Calculated properties

crystal  symmetry  theory  result  lab value
SrMgHf2S6  C2/m  HSE06  calculated least direct gap 3.02 eV; calculated band gap with spin-orbit coupling 2.51 eV  -
LiAl5Sb5I  R3m  HSE06  calculated least direct gap 1.53 eV  -
SrGeO3  P-1  r2SCAN  calculated least direct gap 4.32 eV; calculated band gap with spin-orbit coupling 4.22 eV  SrGeO3 (cubic perovskite, Pm-3m): smallest direct gap 3.5 eV, band gap 2.7 eV
LiTlBaMg(PO4)2(SO4)  P-3  HSE06  calculated least direct gap 3.58 eV; calculated band gap with spin-orbit coupling 3.57 eV  -
CaCu2O2  I4_1/amd  HSE06  calculated least direct gap 2.74 eV  -
W7Te2S12  Cm  HSE06  calculated least direct gap 2.00 eV  -
TlPO3  P-421c  HSE06  calculated least direct gap 4.62 eV; calculated band gap with spin-orbit coupling 4.32 eV; density 5.47 g/cm³; energy above competing phases -112 meV/atom  -
Bi2In4S9  P2_1/m  HSE06+D3  calculated least direct gap 2.62 eV; calculated band gap with spin-orbit coupling 2.24 eV; density 5.76 g/cm³; energy above competing phases 0 meV/atom  -
Ca2GaSbO6  R3  HSE06  calculated least direct gap 5.53 eV; calculated band gap with spin-orbit coupling 5.23 eV  -
Ac3Cu3P4  R-3m  HSE06  calculated least direct gap 0.37 eV; calculated band gap with spin-orbit coupling 0.16 eV  -
B4SbAs3  Pmn2_1  HSE06  calculated least direct gap 1.54 eV; calculated band gap with spin-orbit coupling 1.48 eV; density 5.56 g/cm³; energy above competing phases 155 meV/atom  -
Si2AsPCl2  P2_1  PBE0  calculated least direct gap 3.85 eV; density 2.40 g/cm³; energy above competing phases 50 meV/atom  -
GaAlS3  Cc  HSE06  calculated least direct gap 3.45 eV  -
Sn2(OH)Cl2F3  P1  HSE06  calculated least direct gap 4.37 eV  -
Cs2LiAgTe2  P-4m2  HSE06+D3  calculated least direct gap 2.22 eV; calculated band gap with spin-orbit coupling 1.86 eV; density 5.42 g/cm³; energy above competing phases -1 meV/atom  -
Mn2TaN3  Cmc21  HSE06  calculated least direct gap 2.81 eV; calculated band gap with spin-orbit coupling 2.65 eV  -
TlCu3O2  P-3m1  r2SCAN+rVV10  calculated least direct gap 0.83 eV  -
Cs6ZrTeF8  Fm-3m  HSE06  calculated least direct gap 2.63 eV  -
Zr6GeTa2O18  P21  HSE06  calculated least direct gap 3.83 eV  -
Co3(PO4)2  Cmce  HSE06  calculated least direct gap 3.98 eV; density 4.65 g/cm³; energy above competing phases 76 meV/atom  Co3(PO4)2 (monoclinic, P21/c): density 3.8 g/cm³
ZnS  P6_3mc  HSE06  calculated least direct gap 3.38 eV  ZnS (β, F-43m): band gap 3.54 eV (300 K)
Mg3VS4  R-3m  HSE06  calculated least direct gap 2.72 eV  -
LiBiO3  Pccn  HSE06  calculated least direct gap 1.70 eV; calculated band gap with spin-orbit coupling 1.74 eV; density 7.53 g/cm³; energy above competing phases 21 meV/atom  optical gap 1.7 eV (diffuse reflectance), optical gap 1.8 eV (diffuse reflectance)
LiCa4B3N6  Im-3m  HSE06  calculated least direct gap 4.22 eV  -